## Ge3 Nb4 Ni4 Si1 in I4mm, uniaxial strain ∥ [110]: -0.75%
r2SCAN+SOC results
V/N: 14.0 Å³/atom

## Ru in R-3m
PBEsol results
V/N: 13.4 Å³/atom
experiment: Ru (P63/mmc): volume 13.57 Å³/atom (diffraction)

## Mo2 Se5 Te3 Ti2 in P3m1
rVV10 results
V/N: 24.1 Å³/atom

## Ba1 Ga1 Pt1 Sr1 in R3m
OFR2 results
V/N: 35.1 Å³/atom

## Se4 Sn3 Te2 in P-3m1, uniaxial strain ∥ [11-20]: +0.8%
HSE06+D3(BJ) results
V/N: 26.4 Å³/atom

## Ag1 At4 In1 in I-4
r2SCAN results
V/N: 46.2 Å³/atom

## Cd1 Te6 Zn5 in P31m
LDA results
V/N: 28.3 Å³/atom

## Nb5Cr in Cmmm
r2SCAN results
V/N: 17.0 Å³/atom

## V1 W1 in Cmmm
HSE06 results
V/N: 14.5 Å³/atom

## ordered MgSe0.5Te0.5 in I-42d, at 3 gigapascals
r2SCAN results
V/N: 28.0 Å³/atom

## Ca3 Pb1 S4 in P4/mmm, at 8 gigapascals
MS1 results
V/N: 22.0 Å³/atom

## Ag1 In1 La1 Sr1 in F-43m
LAK results
V/N: 32.5 Å³/atom